DFT results

When ordered SnTe0.75S0.25 (Pmn21) is calculated with HSE, the theoretical least direct gap is 0.32 eV.
We ran HSE on CsAuSiS3 (C2/m) and found that its theoretical least direct gap is 3.20 eV and its theoretical band gap with spin-orbit coupling is 2.78 eV.
When CaBe2As2 (P-3m1) is calculated with HSE, the theoretical least direct gap is 2.07 eV, the density is 3.92 g/cm³ and the energy above competing phases is -93 meV/atom.
We ran HSE on P4Se5 (P21) and found that its theoretical least direct gap is 2.29 eV.
When SrZr2O5 (Cmcm) is calculated with r²SCAN, the theoretical least direct gap is 4.58 eV.
When CaAs2O6 (P-31m) is calculated with HSE, the theoretical least direct gap is 6.16 eV, the theoretical band gap with spin-orbit coupling is 5.85 eV, the density is 4.60 g/cm³ and the energy above competing phases is -69 meV/atom.
When BaZr(AsO4)2 (C2/m) is calculated with HSE, the theoretical least direct gap is 5.74 eV and the theoretical band gap with spin-orbit coupling is 5.74 eV.
When CsNbCl6 (C2/c) is calculated with HSE, the theoretical least direct gap is 3.41 eV.
We ran HSE on BaCaMgP2 (Cmc21) and found that its theoretical least direct gap is 1.63 eV.
We ran HSE on MoSb14O24 (P1) and found that its theoretical least direct gap is 4.17 eV, its density is 4.77 g/cm³ and its energy above competing phases is 44 meV/atom.
We ran HSE on delafossite CuFeO2 (R-3m) and found that its theoretical least direct gap is 1.62 eV, its density is 5.49 g/cm³ and its energy above competing phases is 6 meV/atom. In experiments on it, the density is 5.41 g/cm³ (delafossite).
We ran HSE on SiSe (Pnma) and found that its theoretical least direct gap is 0.79 eV and its theoretical band gap with spin-orbit coupling is 0.47 eV.
We ran HSE on Ca2Ga2O5 (Pbca) and found that its theoretical least direct gap is 4.91 eV, its theoretical band gap with spin-orbit coupling is 4.91 eV, its density is 4.32 g/cm³ and its energy above competing phases is 13 meV/atom.
We ran HSE on orthorhombic PrGaO3 (remark: 4f levels left out) and found that its theoretical least direct gap is 5.64 eV.
When langasite-type La3Ga5SnO14 is calculated with r²SCANh, the theoretical least direct gap is 5.13 eV, the theoretical band gap with spin-orbit coupling is 5.02 eV, the density is 6.04 g/cm³ and the energy above competing phases is -4 meV/atom. Measurements on it find a band gap of 4.6 eV (UV-vis absorption edge) and a band gap of 4.6 eV (langasite family).
We ran HSE on KYW2O8 (C2/m) and found that its theoretical least direct gap is 5.20 eV, its theoretical band gap with spin-orbit coupling is 5.16 eV, its density is 6.51 g/cm³ and its energy above competing phases is 12 meV/atom. As measured, KYW2O8 (C2/c) has a band gap of 4.3 eV (single crystal). As measured, KYW2O8 (wolframite type) has a density of 6.56 g/cm³.